RbTaF3 (Pm-3m), -2.25% biaxial strain in the (001) plane
functional: rMGGAC
density of states within about 0.2 eV of the Fermi level: 0.999 states/eV per atom

CrB-type ScSi (Cmcm), at 5 GPa
functional: r2SCAN meta-GGA
lattice constant a: 3.931 Å
lattice constant b: 9.759 Å
lattice constant c: 3.612 Å
density: 3.501 g/cm³
mean distance to the nearest neighbour: 2.564 Å
shortest distance from Sc to its first shell of neighbours: 2.729 Å
experiment: ScSi (Cmcm): a = 3.988, b = 9.882, c = 3.659 Å (powder, experimental cell quoted from ICSD 42946, on the paper's own axes); ScSi (CrB type, Cmcm) at ambient pressure: density = 3.36 g/cm³

tetragonal Zn2HgCdS4 (I-4), on the lattice of CdHgZn2Se4
functional: HSE06 hybrid DFT
computed band gap: 1.6 eV

tetragonal RhY2Si2 (P4/mbm)
functional: r2SCAN-L
density of states within about 0.2 eV of the Fermi level: 0.506 states/eV per atom